r2SCAN gives tetragonal Zn₂Rh₅GeB₂ (space group P4/mbm) an average volume per atom of 12.3 Å³/atom.

r2SCAN predicts that tetragonal Sn₃InIr₄Sr₂ (space group P4̄m2) has an average volume per atom of 22.2 Å³/atom.

r2SCAN predicts that RbCO3 (space group C2/c) has an average volume per atom of 15.4 Å³/atom. Experimentally, RbCO3 (P21/c) has a volume of 15.37 Å³/atom (diffraction).

r2SCAN+rVV10 gives orthorhombic BaN₂H₁₄B₂ (space group Pnc2) an average volume per atom of 9.5 Å³/atom. Measurements on it find a volume of 10.42 Å³/atom (248 K, diffraction).